DFT results

| Formula | Symmetry | Case | Functional | Remark | Result | observed |
|---|---|---|---|---|---|---|
| anatase-type ZrO2 | I41/amd, #141 | - | DFT-HSE06 | - | calculated minimum direct band gap 5.749 eV | ZrO2 (monoclinic, P21/c): smallest direct gap = 5.3 eV (electron energy loss spectroscopy) |
| ZnSnO2 | P4/nmm, #129 | - | DFT (LDA) | - | formation energy -1.40 eV atom⁻¹ | - |
| PbSnS2 | P4/nmm, #129 | in the SnPbSe2 lattice | DFT-PBEsol | - | lowest zone-center optical phonon frequency (negative if imaginary) -87.97 cm^-1 | - |
| CuBr | P63mc, #186 | in the CuCl lattice | PET-OMAD-S (machine-learned potential) | - | lowest zone-center optical phonon frequency (negative if imaginary) -33.82 cm^-1 | - |
| fcc Au | - | at 4 GPa | EAM (force field) | - | volume per atom 16.5 A^3/atom | Au (Fm-3m) at ambient pressure: volume = 16.96 Å³/atom (diffraction) |
| CuPt-ordered InSb0.5As0.5 | - | - | DFT-r2SCAN | doubtful | density of states within about 0.2 eV of the Fermi energy 0.015 states/eV per atom | - |
| Ca2MnGaF9 | P21 | - | DFT-r2SCAN | - | net spin moment 0.39 μB per atom | - |
| ordered HfS0.5Se1.5 | - | freestanding sheet | HSEsol | - | calculated bandgap 1.37 eV | - |
| CoMoGe | P-62m, #189 | - | PET-OMat-S (machine-learned potential) | - | C44 101.1 GPa; Poisson's ratio νH in the Hill approximation 0.313; polycrystalline P-wave velocity 5.861 km s⁻¹; polycrystalline transverse sound velocity 3.059 km s⁻¹; Debye temperature from elastic constants 427.6 K | - |
| zinc-blende AlN | - | - | DFT (LDA) | - | volume per atom 10.2 A^3/atom | AlN (P63mc): volume = 10.43 Å³/atom (diffraction) |
| In5BN6 | P31m, #157 | - | DFT (LDA) | doubtful: the gap is so narrow that the bands may be inverted | electron band mass 0.05 m0 | - |
| SiC | P-6m2, #187 | uniaxially strained by +2% along [1-100] | r²SCAN+rVV10 | - | energy relative to the unstrained structure 8.458 meV atom⁻¹; uniaxial stress σ (positive in tension) 9.711 GPa | - |